formula & symmetry & theory & result & experimental value \\
\hline
KOH & P21/c & rev-vdW-DF2 & a-axis lattice constant 5.634 Å; cell parameter along the b axis 3.943 Å; length of lattice vector c 7.886 Å; lattice parameter β 110.85 ° & a = 5.947 Å (77 K, neutron powder diffraction, on the paper's own axes) \\
barium hexaboride & Pm-3m & r²SCAN-L & computed energy gap 0.00 eV & - \\